Calculated properties

* GeSiC$_2$ [P-4m2], -2.25% biaxial strain in the (001) plane: GGA-PBE conduction-band effective mass 0.31 m_e
* Sn$_2$Fe [Fmmm], +2% uniaxial strain along [001]: CHGNet 0.3.0 (machine-learned potential) energy relative to the unstrained structure 1.403 meV per atom, uniaxial stress (tension positive) 1.097 GPa
* ZnSe [R3m], +1.5% biaxial strain in the (0001) plane, other dimensions held: PBE+D4 conduction-band effective mass 0.09 m_e [observed: unstrained ZnSe (zincblende, F-43m): electron mass = 0.14 m_e]
* Zn$_4$Te$_2$SSe [C2], Amm2 order: Stillinger-Weber (force field) volume per atom 24.9 A^3/atom
* Cu$_3$Ti$_4$YO$_{12}$ [Im-3], +1.6% uniaxial strain along [111]: GGA-PBEsol computed band gap 0.00 eV
* LiSbTe$_2$ [R-3m]: PET-OMAD-S (machine-learned potential) volume per atom 27.3 A^3/atom
* P-AuBr, -4.5% uniaxial strain along [100]: MACE-MPA-0+D3(BJ) (machine-learned potential) frequency of the lowest Γ-point optical mode (negative values denote imaginary frequencies) 20.36 cm⁻¹
* SnSi2C3 [Cm], +1.5% biaxial strain in the (001) plane: GGA-PBEsol conduction-band effective mass 0.32 m_e
* NbTaLa$_2$O$_8$ [C2]: r²SCAN cell length a 7.290 Å, unit-cell parameter b 11.49 Å, cell parameter along the c axis 5.179 Å, ρ$_{calc}$ 6.791 g/cm^3, nearest-neighbor distance averaged over all atoms 1.981 Å, angle β between the conventional lattice vectors a and c 130.0 deg
* SnSiO$_4$ [Pmmm]: GGA-PBE longest Sn–X distance (X = first-shell neighbor) 2.097 Å
* YVN2Br2 [R3m], at 1 GPa: PET-OMAD-S+D3(BJ) (machine-learned potential) volume per atom 16.6 A^3/atom
* berlinite (AlPO$_4$): GGA-PBEsol frequency of the lowest Γ-point optical mode (negative values denote imaginary frequencies) 44.07 cm⁻¹, average high-frequency dielectric constant 2.408, n$_∞$ (orientational average) 1.552, optical birefringence (extraordinary minus ordinary) 0.010 [observed: electronic permittivity = 2.32 (in the basal plane, optical value quoted from Weber's handbook), refractive index = 1.529 (berlinite, hexagonal, at 589 nm)]
* In2GaAlP4 [Cm], on the lattice of In2GaAlAs4: GGA-PBE harmonic average of the effective mass of holes over crystal directions 0.095 m_e
* Mo$_2$WS$_4$Se$_2$ [P3m1], +0.75% uniaxial strain along [1-100]: PBE0@PBE computed band gap 1.78 eV
* Li2MnCl4 [Cmmm], on the lattice of Li2CoCl4: GGA-PBEsol max. atomic spin moment m$_s$ 4.275 μ_B
* BaCd2S3 [Cmmm]: DFT-LDA (remark: doubtful) density of states N(E) averaged over approximately E$_F$ ± 0.2 eV 0.136 states/eV per atom
* ZrHfCN [P4/mmm], at 4.5 GPa: r²SCAN (remark: without LO-TO splitting) ω$_{max}$(Γ) 556 cm⁻¹
* Pb$_3$Ge$_7$ [R3m]: PET-OMAD-S (machine-learned potential) G$_{Hill}$ 19.93 GPa, isotropic Young's modulus in the Voigt–Reuss–Hill (VRH) scheme 52.41 GPa, elastic modulus C$_{11}$ 76.33 GPa, elastic modulus C$_{12}$ 34.67 GPa, elastic modulus C$_{13}$ 29.06 GPa, elastic modulus C$_{33}$ 86.05 GPa
* Ge$_2$SiN$_4$ [Cc], at 4 GPa: GGA-PBE (remark: doubtful) harmonic average of the effective mass of holes over crystal directions 1.313 m_e
* Au$_2$Ti [I4/mmm], +1.6% biaxial strain in the (001) plane: GGA-PBEsol (remark: doubtful) smallest first-neighbour distance of titanium 2.792 Å, longest Ti–X distance (X = first-shell neighbor) 2.817 Å
* NbYO$_4$ [P-4m2]: r²SCAN computed band gap 2.11 eV [observed: NbYO4 (C2/c): optical gap = 4.3 eV (luminescence excitation spectrum)]
* MoTe$_2$, atomically thin sheet: PBE+SOC computed band gap 1.09 eV
* Zn$_3$Rh$_3$Hf$_2$ [P4mm], +1.5% biaxial strain in the (001) plane: PET-OMAD-S (machine-learned potential) energy relative to the unstrained structure 4.312 meV per atom, half-trace of the in-plane stress tensor (compression negative) 3.018 GPa
* GeSb$_2$Te$_4$, atomically thin sheet: revTPSS ΔE$_f$ -0.10 eV atom⁻¹